Task: estimate the HISS result for trigonal HfZr₃Pt₂N₂ (P3m1, trigonal).
Answer: calculated band gap 0.00 eV

Task: estimate the PBEsol result for orthorhombic WRuAg₂ (Cmcm, orthorhombic) (on the lattice of WRuIr2).
Answer: calculated band gap 0.00 eV

Q: What does RS-DDH give for trigonal ZrSnSSe₃ (P3m1, trigonal)?
A: The calculated band gap is 1.29 eV.

Q: What does PBEsol give for titanite-type CaGe2O5 (C2/c) (+2% biaxial strain in the (001) plane, other dimensions held)?
A: The calculated band gap is 2.38 eV.

Measurements on CdSe (F-43m) find a band gap of 1.7 eV (zincblende, 300 K).
Q: What does PBE0 give for zinc blende CdSe (F4̄3m, cubic)?
A: The calculated band gap is 2.12 eV.

Task: estimate the HISS result for LaZnGe (P4/nmm).
Answer: calculated band gap 0.00 eV

Experimentally, unstrained InN (zincblende, F-43m) has a band gap of 0.61 eV (direct).
Q: What does HSEsol give for cubic InN (+1% uniaxial strain along [110])?
A: The calculated band gap is 0.36 eV.

Q: What does PBE0+SOC give for tetragonal MgSeO₄ (I4̄, tetragonal) (-1.5% biaxial strain in the (001) plane)?
A: The calculated band gap is 7.05 eV.

Task: estimate the HSE06 result for orthorhombic W₂AlRh (Pmm2, orthorhombic).
Answer: calculated band gap 0.00 eV

Task: estimate the HSE06 result for monoclinic InGaB₂As₃Sb (Cm, monoclinic) (remark: doubtful).
Answer: calculated band gap 0.28 eV

Task: estimate the M08-HX result for AlNbO4 (I-4m2) (-1% biaxial strain in the (001) plane).
Answer: calculated band gap 6.15 eV

Task: estimate the HSE06 result for MgZn5Y4Mn2 (I4mm).
Answer: calculated band gap 0.00 eV

Task: estimate the HSE06 result for TlGa3Al2Sb6 (P3m1).
Answer: calculated band gap 0.23 eV

Q: What does PBEsol give for orthorhombic Zr₂MnB₄ (Immm, orthorhombic)?
A: The calculated band gap is 0.00 eV.

Task: estimate the LDA result for tetragonal YGaOSe₂ (P4/nmm, tetragonal).
Answer: calculated band gap 0.57 eV

Task: estimate the HSEsol result for hexagonal Mg₃Pt₂AuGa₃ (P6̄2m, hexagonal).
Answer: calculated band gap 0.00 eV

Q: What does HSE12s give for BaPtGa3 (I4mm)?
A: The calculated band gap is 0.00 eV.

Task: estimate the HSE06 result for tetragonal CsBe₄As₃ (P4/mmm, tetragonal).
Answer: calculated band gap 1.16 eV

In experiments on unstrained GaTe (C2/m), the band gap is 1.65 eV (room-temperature photoluminescence peak).
Q: What does PBEsol+SOC give for rock-salt GaTe (Fm-3m) (+1.5% biaxial strain in the (001) plane)?
A: The calculated band gap is 0.00 eV.

Q: What does HSE06 give for tetragonal Ti₂Rh₂BiAs (P4̄m2, tetragonal)?
A: The calculated band gap is 1.41 eV.

Task: estimate the HSE06 result for orthorhombic InGaB₂As₄ (Amm2, orthorhombic).
Answer: calculated band gap 0.68 eV

Q: What does TPSS give for rhombohedral Ca₃Sb₂S₄Te₂ (R3̄m, rhombohedral) (+1.5% biaxial strain in the (0001) plane, other dimensions held)?
A: The calculated band gap is 1.03 eV.

When unstrained MgTe (F-43m) is measured, the band gap is 3.6 eV.
Q: What does HSE06 give for B3 MgTe (on the lattice of MnTe)?
A: The calculated band gap is 3.37 eV.

Task: estimate the GW (G0W0 from HSE06) result for orthorhombic Zn₃HgSe₄ (Amm2, orthorhombic).
Answer: calculated band gap 1.89 eV

Q: What does Hartree-Fock give for trigonal MgCdHg₂Te₄ (P3m1, trigonal)?
A: The calculated band gap is 6.52 eV.

Task: estimate the HSE06 result for cubic ZnIr₂S₄ (Fd3̄m, cubic) (on the lattice of ZnIr2Se4).
Answer: calculated band gap 1.97 eV

Q: What does HSE06 give for Zn3AsBrCl2 (Pm)?
A: The calculated band gap is 2.07 eV.

Task: estimate the r2SCAN result for rhombohedral KBiTe₂ (R3̄m, rhombohedral).
Answer: calculated band gap 1.41 eV

Q: What does PBEsol give for Cs4AuCuAs2 (C2/m) (at 2 GPa)?
A: The calculated band gap is 0.63 eV.

Task: estimate the HSE06 result for layered LiNbO₂.
Answer: calculated band gap 2.45 eV

Experiment gives NbN (δ, cubic, Fm-3m) at ambient pressure a band gap of 0 eV (a metal, no gap).
Task: estimate the PBEsol result for delta′-NbN (P63/mmc) (at 10 GPa).
Answer: calculated band gap 0.00 eV

Task: estimate the HISS result for monoclinic NiBi₂ (C2/m, monoclinic) (+0.8% uniaxial strain along [001]).
Answer: calculated band gap 0.00 eV